How well do first-principles methods describe Bi4O5I2 (P21)?

Volume
- calculated, r2SCAN meta-GGA: 22.15 Å³/atom
- expt.: 21.48 Å³/atom (diffraction)

Band gap
- calculated, HSE06 hybrid DFT: 3.20 eV
- calculated, r2SCAN meta-GGA: 2.74 eV
- expt.: 2.18 eV (optical gap, monoclinic, previously reported value)